Calculated properties

Calculations on an isolated sheet of GaSe with HSE06@PBE yield a calculated smallest direct gap of 2.682 eV.

With HSE06, we obtain for cubic LaAlO3 (at a pressure of 12 GPa) a calculated smallest direct gap of 5.120 eV. Measurements on LaAlO3 (perovskite, R-3c) at ambient pressure find a band gap of 5.6 eV.

With PBE0@PBE, we obtain for MoSTe (Cm) (under uniaxial strain of +1.5% in the [001] direction) a calculated smallest direct gap of 2.050 eV.

Calculations on LiI (P6_3mc) with vdW-DF-cx yield a calculated smallest direct gap of 4.544 eV. Measurements on LiI (P63mc) find an optical gap of 6.12 eV (film, exciton spectrum).

With revPBE, we obtain for Sc3InN4 (Cmmm) a calculated smallest direct gap of 0.830 eV.

Calculations on Sn2InTaO6 (P4/mmm) with HSE06@PBE yield a calculated smallest direct gap of 2.810 eV.

With HSE06, we obtain for PbSiP2 (R3m) (at a pressure of 2 GPa) a calculated smallest direct gap of 1.698 eV.

With HSE06, we obtain for hexagonal Y2O3 (P-3m1) a calculated smallest direct gap of 6.196 eV. In experiments on Y2O3 (Ia-3), the band gap is 5.6 eV (approximate).